First-principles data

Within PET-OMat-S (machine-learned potential), Ga₃As₂Sb (Imm2) ((001) biaxial strain, ε = +1.5%) is found to have an average volume per atom of 26 Å³/atom.
Within PBE, hcp Fe (ε_[112̄0] = -3%, uniaxial) (remark: doubtful) is found to have an average volume per atom of 10 Å³/atom. As measured, unstrained Fe (Im-3m) has a volume of 11.78 Å³/atom (diffraction).
Within r²SCAN, titanium niobium molybdenum silicide (TiNbMoSi₆) (P2) is found to have an average volume per atom of 14 Å³/atom.
rock-salt ScBi (Fm3̄m) was studied in RPBE, where its average volume per atom equals 28 Å³/atom.
aluminum nitride (AlN) (ε_[112̄0] = +1.5%, uniaxial) was studied in MEAM (force field), where its average volume per atom equals 10 Å³/atom. Experiment gives unstrained AlN (P63mc) a volume of 10.43 Å³/atom (diffraction).
monoclinic WO₃ (P2₁/c) (ε_[100] = +1%, uniaxial) was studied in PBE, where its average volume per atom equals 14 Å³/atom. In the lab, unstrained WO3 (P21/c) shows a volume of 13.22 Å³/atom (diffraction).
Within PBEsol, titanium germanide (TiGe) (P6₃/mmc) (initialized in the NiAs-type phase) is found to have an average volume per atom of 17 Å³/atom.
hcp Ru (P63/mmc) was studied in PBEsol, where its average volume per atom equals 13 Å³/atom. Measurements on it find a volume of 13.55 Å³/atom (diffraction).
cubic perovskite BaMoO₃ ((110) biaxial strain, ε = +2%) was studied in vdW-DF-C09, where its average volume per atom equals 13 Å³/atom.
Within revPBE, bixbyite In2O3 (Ia-3) is found to have an average volume per atom of 14 Å³/atom. As measured, it has a volume of 12.94 Å³/atom (diffraction).
ordered Sn₀.₅Ge₀.₅ (Imm2) ((100) biaxial strain, ε = -1.2%) was studied in PET-MAD-S 1.6 (machine-learned potential), where its average volume per atom equals 29 Å³/atom.
Within PET-MAD-S 1.6 (machine-learned potential), Mg₂TiSiO₆ (R3) (ε_[11̄00] = -3%, uniaxial) is found to have an average volume per atom of 9 Å³/atom.